r²SCAN+D3(BJ) predicts that a two-dimensional crystal of I6 Pb1 Sn1 (R3) (2 layers thick) has an average distance from each atom to its closest neighbor of 2.930 Å, an out-of-plane distance between the outermost atoms of 10.18 Å and an avg. interlayer spacing of 6.731 Å.
PBEsol predicts that neutral antisite Zn on the Sn sublattice (Zn_Sn) in P2 Sn1 Zn1 (P-4m2) (relative to the pure elements, supercell of 32 atoms) (remark: doubtful: it includes the strain energy of another functional's geometry) has a defect formation enthalpy ΔHf of 1.26 eV.
SevenNet-l3i5 (machine-learned potential) gives Cd1 Mn4 S8 Zn1 (F-43m) an arithmetic mean of the Voigt and Reuss shear moduli of 17.64 GPa, a VRH Young's modulus of 49.30 GPa, a highest Γ-point phonon frequency of the simulation cell of 374.8 cm⁻¹, a Poisson's ratio νH in the Hill approximation of 0.398, a speed of sound (longitudinal, polycrystalline) of 4.843 km/s and a transverse sound velocity vt of the polycrystalline aggregate of 1.996 km/s.
PBE gives the (11-20) face of Al1 As1 In1 P1 (R3m) (6.2 Å thick) an IP of 5.27 eV.
r2SCAN gives Na2Ag4S3 (C2/m) a V/N of 20.2 A^3/atom.
SevenNet-l3i5 (machine-learned potential) gives Sb substituting for N in h-ScN (P63/mmc) (1 in 16) an energy of substitution of 6.73 eV.
PBE gives the (110) surface of fcc Ir (Fm-3m) (8.2 Å film) a surface energy per unit area of 2.85 J/m2.
PBE predicts that F substituting for H (F_H) in H1 Mo1 (P4_2/mmc) (with 6.25% fluorine) has a mean density of states in a window of roughly ±0.4 eV centred on EF of 0.582 states/eV per atom.
PBE predicts that the (100) face of Hf1 O4 W1 (Pmmm) (7.6 Å thick) (remark: doubtful: it includes the strain energy of another functional's geometry) has a surface energy per unit area of 1.61 J/m2.
PBEsol gives the (100) face of Ge2 Ru2 Th1 (I4/mmm) (8.5 Å thick) a surface energy per unit area of 2.04 J/m2.
HSE06@PBE predicts that the (010) face of Al1 As3 Ga2 In3 P3 (Cm) (6.1 Å thick) has an IP of 5.58 eV.
PBE predicts that O substituting for N (O_N) in C1 Hf1 N1 Zr1 (R3m) (sublattice concentration 1/7) has a mean density of states in a window of roughly ±0.4 eV centred on EF of 0.240 states/eV per atom.
HSE06@PBE gives the (100) face of tetragonal ZrO2 (7.2 Å thick) an IP of 7.04 eV.
SevenNet-l3i5 (machine-learned potential) predicts that a neutral O-site vacancy (V_O) in rhombohedral AlLaO3 (relative to the pure elements, supercell of 40 atoms) has a defect formation enthalpy ΔHf of 7.29 eV.
PBE+D3(BJ) gives WPI (P63mc) (remark: without LO-TO splitting) a highest-frequency Γ mode without LO–TO splitting of 389 cm⁻¹.
r2SCAN predicts that a neutral P vacancy in CaNiZnP2 (I-4m2) (25-atom cell, from the pure elements) has a defect formation enthalpy ΔHf of 0.40 eV.
LDA gives the (010) face of Ga1 In3 Sb4 (Cm) (4.6 Å thick) (remark: doubtful: it includes the strain energy of another functional's geometry) a surface energy per unit area of 0.44 J/m2.
PBE predicts that H1 I1 Li2 O1 (Pnma) has a lattice parameter a of 10.59 Å, a lattice parameter b of 5.624 Å, a unit-cell parameter c of 6.600 Å, a volumetric mass density of 2.667 g cm⁻³, an average distance from each atom to its closest neighbor of 1.712 Å and a smallest interatomic separation of 0.981 Å. Measurements on H1 I1 Li2 O1 (Pnma) find a = 10.339, b = 5.567, c = 6.643 Å (diffraction, on the paper's own axes).
WC gives Mg substituting for In (Mg_In) in C1 In1 Zr2 (P6_3/mmc) (-3% biaxial strain in the (0001) plane (indexed on the ordered cell), 25% Mg doping) a mean density of states in a window of roughly ±0.4 eV centred on EF of 0.491 states/eV per atom.
PBEsol predicts that the (0001) face of Ga3 Pt2 (P-3m1) (15.7 Å thick) has an average distance from each atom to its closest neighbor of 2.559 Å, a film thickness t from the outermost nuclear positions of 14.07 Å and a smallest interatomic separation of 2.496 Å.
LDA gives the (10-10) surface of Ti3CN2 (P-3m1) (5.2 Å film) (remark: doubtful: it includes the strain energy of another functional's geometry) a surface energy per unit area of 3.74 J/m2.
vdW-DF-cx gives a two-dimensional crystal of S4 Sn1 Ti1 (P2/m) (1 monolayer) a cleavage energy Ecl of 0.42 J/m2.
PBEsol gives Ge2SeTe (Cm) a V/N of 23.9 A^3/atom.
Tersoff (force field) gives R8 Si (R-3) a V/N of 18.2 A^3/atom. Measurements on Si (Fd-3m) find a volume of 20.02 Å³/atom (diffraction).